Simulation summary

When berthierite (FeSb2S4) (Pnma) is calculated with r2SCAN0, the calculated band gap is 2.9 eV.
We ran HSE06+D3 on GaTi2N MAX phase and found that its elastic tensor component C33 is 356 GPa, its elastic tensor component C44 is 152 GPa and its elastic tensor component C66 is 146 GPa.
We ran r2SCAN on orthorhombic perovskite OsNaO3 and found that its isotropic shear modulus is 100 GPa, its isotropic Young's modulus is 251 GPa, its elastic tensor component C11 is 303 GPa, its elastic tensor component C12 is 76.7 GPa, its elastic tensor component C13 is 152 GPa and its elastic tensor component C44 is 74.3 GPa.
When KFeO2 (Pbca) is calculated with BLYP, the formation energy is -1.7 eV per atom. Experiment gives KFeO2 (Pbca) a formation enthalpy of -691 kJ/mol (298 K, thermochemical tables).